DFT results

We ran LDA on HgCdSSe (11-20) [R3m] (thickness t = 6.3 Å) and found that its electron affinity is 4.7 eV.
We ran HSE06@PBE on 2H-AlN (10-10) (thickness t = 5.4 Å) and found that its electron affinity is 2.8 eV. Experimentally, AlN (P63mc) has an electron affinity of 1.9 eV.
When a sheet of Pb2SO is calculated with WC, the electron affinity is 2.9 eV.
We ran PBE+D3(BJ) on a freestanding sheet of ordered W0.5Mo0.5Te2 [Cm] (3L) (remark: doubtful) and found that its electron affinity is 3.9 eV.
When the (001) surface of wolframite-type ScTaO4 [P2/c] (5.1 Å film) is calculated with PBEsol, the electron affinity is 4.0 eV.
When a freestanding sheet of BiSbTe3 [R3m] (2L) is calculated with PBE+D3(BJ) (remark: doubtful), the electron affinity is 4.4 eV.
When a freestanding sheet of orthorhombic SnSe [Pnma] (1 monolayer) is calculated with LDA, the electron affinity is 3.7 eV. In the lab, SnSe (orthorhombic (GeS-type, Pnma)) shows an electron affinity of 4.03 eV ((100) face, photoemission plus optical absorption).
We ran RPBE+D3 on a freestanding sheet of 4H-SnSe2 (2L) and found that its electron affinity is 5.2 eV. Experiment gives SnSe2 (P-3m1) an electron affinity of 5.18 eV (n-type).